1. Cl6K2NiV (#87): r2SCAN+rVV10 ΔHf -1.77 eV per atom
2. Be10C7Mo2 (#166): DFT (r2SCAN) calculated band gap 0.61 eV
3. Ir2LiTc (#187): DFT (r2SCAN) ΔHf -0.19 eV per atom
4. O8P2Yb3 (#166): DFT-PBE density 7.45 g/cc, energy above the convex hull of competing phases -33 meV per atom, E_coh 5.55 eV per atom, N(EF) 0.11 per eV per atom
5. SrHgS2 (R-3m): hybrid DFT (HSE06) net spin moment 0.00 μB per atom
6. Ca2GaNi3 (#166): DFT (r2SCAN) volume 16.1 Å3/atom
7. F15Sc2V3 (#25): r2SCAN+U ΔHf -3.60 eV per atom
8. Bi2CuO4 (P4/ncc): DFT (r2SCAN) volume 15.1 Å3/atom; vs measured: volume = 14.96 Å³/atom (75 K, diffraction)
9. CsMg2F5 (I41md): DFT-PBE ΔHf -3.27 eV per atom
10. Ag5SbTe4 (#36): r2SCAN+rVV10 ΔHf -0.06 eV per atom
11. SbSeTeTl (#6): hybrid DFT (HSE06) calculated band gap 0.48 eV
12. BeCl5W (#12): r2SCAN+U+rVV10 density 3.38 g/cc, energy above the convex hull of competing phases 29 meV per atom
13. PdAsS (C2/c): r2SCAN+rVV10 volume 19.6 Å3/atom; vs measured: PdAsS (P213): volume = 17.56 Å³/atom (diffraction)
14. BaMoNbO6Sr (#216): DFT (r2SCAN) density 6.31 g/cc, E_coh 6.21 eV per atom
15. sodium periodate (#14): DFT (r2SCAN) volume 12.7 Å3/atom; vs measured: NaIO4 (I41/a): volume = 14.18 Å³/atom (diffraction)
16. ClF3Th (#12): r2SCAN+rVV10 compression modulus 63 GPa